First-principles data

formula; space group; system; theory; remark; result; experiment
cubic NbN; -; -; HSE; -; theoretical VBM–CBM gap 0.0 eV; band gap 0 eV (a metal, no gap)
trigonal YSc₄GaN₆; P3m1; lattice parameters set to YSc₄InN₆ values; GGA-PBEsol; -; "G_VRH 92.39 GPa; E_Hill 234.1 GPa; single-crystal elastic constant C11 335.2 GPa; single-crystal elastic constant C12 102.7 GPa; single-crystal elastic constant C13 65.10 GPa"; -
orthorhombic FeCoSi; Pnma; at a pressure of 2.5 GPa; GGA-PBEsol; -; volume per atom 10 A^3/atom; -
tetragonal Sn₃Zn₃Se₅Te; P4mm; -; GGA-PBEsol; -; theoretical VBM–CBM gap 0.0 eV; -
orthorhombic ordered Co₂Si₀.₅Ge₀.₅; Pmn2₁; -; r2SCAN+rVV10; -; volume per atom 11 A^3/atom; -
trigonal Fe₃Co₄Ge₂; P-3m1; -; GGA-PBEsol; -; volume per atom 11 A^3/atom; -
orthorhombic FeRuZn₆; Cmcm; +0.75% shear deformation between [010] and [001]; GGA-PBEsol; -; total magnetic moment per atom 0.0 μB per atom; -
orthorhombic Mn₂IrCo₂AuAl₂; Imma; -; SevenNet-l3i5 (machine-learned potential); doubtful: it relaxed to a cell whose proportions differ from the given one's by over 8%; min. optical phonon freq. at Γ (imag. as negative) 11.25 cm^-1; -
triclinic Ag₂CdGeS₃Te; P1; -; r²SCAN; -; E_f -0.4 eV/atom; -
TiNbN2; P4/mmm; +1.6% biaxial strain in the (001) plane; LAK; -; theoretical VBM–CBM gap 0.0 eV; -
ZrSn2PtSe8; P2/m; -; PET-OMat-S+D3(BJ) (machine-learned potential); -; "G_VRH 17.02 GPa; E_Hill 44.30 GPa; polycrystalline Poisson's ratio ν (Hill average) 0.301"; -
AgSbS2; I41/amd; -; DFT-LDA; -; E_f -0.2 eV/atom; AgSbS2 (phase not stated): formation enthalpy -103 kJ/mol, or -0.267 eV/atom (298 K, EMF)
tetragonal AuCu₂Li; I-4m2; -; r²SCAN; -; "density of states within about 0.2 eV of the Fermi energy 0.251 states/eV per atom; mean Fermi velocity ⟨vF⟩ 10.22 10⁵ m/s"; -
trigonal In₂AlNAs₂; P-3m1; -; PET-OMAD-S (machine-learned potential); -; "single-crystal elastic constant C44 49.12 GPa; polycrystalline Poisson's ratio ν (Hill average) 0.324; longitudinal sound speed in the polycrystalline material 4.591 km s⁻¹; S-wave velocity of the polycrystalline material 2.345 km s⁻¹; Debye temperature from elastic constants 300.7 K"; -
cubic Rb₂CsRuF₆; Fm-3m; -; TPSS; doubtful: the average over energy may be far from the value at the Fermi level itself, and can even change the other way; density of states within about 0.2 eV of the Fermi energy 0.821 states/eV per atom; -
tetragonal Nb₂Ga; I4/mmm; -; GGA-PBEsol; -; bulk modulus 173 GPa; -